According to r²SCAN, Mn$_2$RhAu (P4/nmm, #129) has a volume of 15.2 Å³/atom.

At the r2SCAN+rVV10 level, RbSb (P2$_1$2$_1$2$_1$, #19) shows a net magnetic moment of 0.00 μB/atom.

According to r²SCAN, SrGe$_2$B$_2$O$_8$ (Pnma, #62) has a density of 4.12 g/cm³, an energy above competing phases of 6 meV/atom and a cohesive energy of 5.85 eV/atom.

At the r²SCAN level, La2CeYTi2O10 (Pm) shows a volume of 14.8 Å³/atom.

According to r²SCAN, Ti$_{13}$Rh$_4$Pt$_{15}$N$_6$ (Pm$\bar{3}$m, #221) (remark: the magnetic order is undecided) has a largest atomic moment of 0.08 μB, a magnetisation of 0.02 T and a size of the spin polarisation at Fermi level of 14 %.

At the r2SCAN+rVV10 level, the (111) surface of half-Heusler LiMgSb (F-43m) (remark: may be polar) shows a surface energy of 0.65 J/m2.

At the r²SCAN level, LaTa6Mo2C8 (P-1) shows a formation energy of -0.29 eV/atom.

According to HSE06, wurtzite GaN (P63mc) has a theoretical least direct gap of 3.21 eV, a theoretical band gap with spin-orbit coupling of 3.20 eV, a density of 6.11 g/cm³ and an energy above competing phases of -554 meV/atom. When it is measured, the band gap is 3.5 eV (wurtzite), the band gap is 3.42 eV (direct) and the density is 6.1 g/cm³ (298 K).

According to HSE06, Si$_9$O$_{17}$Te (P2$_1$, #4) has a theoretical band gap of 4.22 eV.

At the r²SCAN level, the (112) surface of Zr6In2C (Fm-3m) shows a surface energy of 1.77 J/m2.

According to r²SCAN, Nb$_4$CN$_4$ (I4/m, #87) has a volume of 11.6 Å³/atom.

According to r2SCAN+rVV10, Ra$_2$AuI$_3$ (P2$_1$/m, #11) has a density of 6.95 g/cm³, an energy above competing phases of 68 meV/atom and a cohesive energy of 3.58 eV/atom.

At the r2SCAN+rVV10 level, KSr$_2$Cr$_4$P$_4$ (C2/m, #12) shows a volume of 22.1 Å³/atom.

According to r2SCAN+rVV10, RaLa$_{24}$As$_{23}$ (P4/nnc, #126) has a theoretical band gap of 0.00 eV.

At the r²SCAN level, Cs$_6$Ta$_5$NbBrF$_{35}$ (P1, #1) shows an electronic permittivity by r2SCAN of 2.25.

According to r²SCAN, SnIrI$_5$ (P$\bar{1}$, #2) (nonmagnetic calculation) has a density of 5.27 g/cm³ and a cohesive energy of 2.73 eV/atom.

At the an optimally tuned hybrid (PBE-based) level, TaO(PO4) (Pnma) shows a tuned share of exact exchange at short range of 25.8 % and a spread of the Wannier function that it's tuned on of 1.11 Å².

At the HSE06 level, magnesium orthotellurate (Mg$_3$TeO$_6$) (R$\bar{3}$, #148) shows a theoretical band gap of 5.18 eV.

According to r2SCAN+rVV10, Zn$_{15}$RhTe$_{16}$ (I$\bar{4}$3m, #217) has a bulk modulus of 53 GPa.

At the r²SCAN level, BiGaO$_4$ (P2/c, #13) shows a net magnetic moment of 0.00 μB/atom.

At the r2SCAN+U level, PbZn2O4 (P4122) shows a theoretical band gap of 0.81 eV.

At the r²SCAN level, a neutral vacant Sm site (VSm) in Heusler SmAg2In (Sm-rich) shows a formation energy of 1.84 eV.

According to r²SCAN, LiSr$_2$Mg$_2$GaN$_4$ (P2$_1$/m, #11) has a volume of 13.7 Å³/atom.

According to r²SCAN, HfTi$_2$C (Cmmm, #65) has a volume of 15.6 Å³/atom.

At the an estimate of Ce³⁺'s light (r2SCAN+U ΔSCF and a learned potential's force constants, scaled to measurement) level, Li$_2$SrAl$_2$O$_2$N$_2$ (P4$_2$/m, #84) shows an estimated energy of Ce³⁺'s 5d-4f emission of 2.40 eV.

At the HSE06, as a correction to r2SCAN+rVV10 level, the (001) TlBi$_2$B$_5$O$_{12}$ surface (Pnma, #62) shows an ionisation energy by HSE06 of 8.31 eV.

At the G0W0@r2SCAN level, SrPr$_2$Sc$_2$O$_7$ (Cmc2$_1$, #36) (against: Si) (remark: 4f levels left out) shows a theoretical band gap by G0W0 of 6.38 eV.

At the r2SCAN+rVV10 level, Cs$_2$ZnInBi$_2$ (P$\bar{4}$m2, #115) shows a net magnetic moment of 0.00 μB/atom.

According to r²SCAN, CsRbBa3Mo3Re2O20 (C2) has a net magnetic moment of 0.00 μB/atom.

According to r2SCANh, K$_{12}$Ti$_{12}$PoS$_{29}$ (P1, #1) has a net magnetic moment of 0.00 μB/atom.

At the the study of doping limits (r2SCAN+rVV10, against HSE06's band edges) level, orthorhombic BiSbSe$_3$ (Pnma, #62) shows a p-type doping limit above the valence-band top of 0.21 eV and a n-type doping limit below the conduction-band bottom of 0.07 eV.

According to r2SCAN+rVV10, Ba$_2$LaCu$_4$ (R$\bar{3}$m, #166) has a formation energy of -0.09 eV/atom.